Q: What does PET-OMat-S (machine-learned potential) give for In3Ti (#139) (remark: without LO-TO splitting)?
A: The highest zone-center phonon frequency is 177 cm-1.

Task: estimate the SevenNet-l3i5 (machine-learned potential) result for NbTaTi2N4 (#156) (remark: without LO-TO splitting).
Answer: highest zone-center phonon frequency 661 cm-1

Q: What does DFT (r2SCAN) give for TaLiS3 (#161) (remark: without LO-TO splitting)?
A: The highest zone-center phonon frequency is 464 cm-1.

Task: estimate the DFT-PBEsol result for ordered K0.6Li0.4I (#44) (remark: without LO-TO splitting).
Answer: highest zone-center phonon frequency 338 cm-1

Task: estimate the DFT (r2SCAN) result for wurtzite beryllium telluride (at 2 GPa) (remark: without LO-TO splitting).
Answer: highest zone-center phonon frequency 522 cm-1
Measurements on BeTe (F-43m) find a highest zone-centre phonon of 461 cm⁻¹ (film, Raman scattering).

Q: What does rev-vdW-DF2 give for CuCaO2 (#123) (-1% uniaxial strain along [100]) (remark: without LO-TO splitting)?
A: The highest zone-center phonon frequency is 626 cm-1.
In the lab, CuCaO2 (infinite-layer, P4/mmm) shows a highest zone-centre phonon of 573 cm⁻¹ (film, 300 K, infrared reflectivity).

Task: estimate the HSE06+D3(BJ) result for ZrHfS2Te2 (#8) (remark: without LO-TO splitting).
Answer: highest zone-center phonon frequency 318 cm-1

Task: estimate the PET-MAD-S 1.6 (machine-learned potential) result for CsK3Zn2Se4 (Cm) (remark: without LO-TO splitting).
Answer: highest zone-center phonon frequency 221 cm-1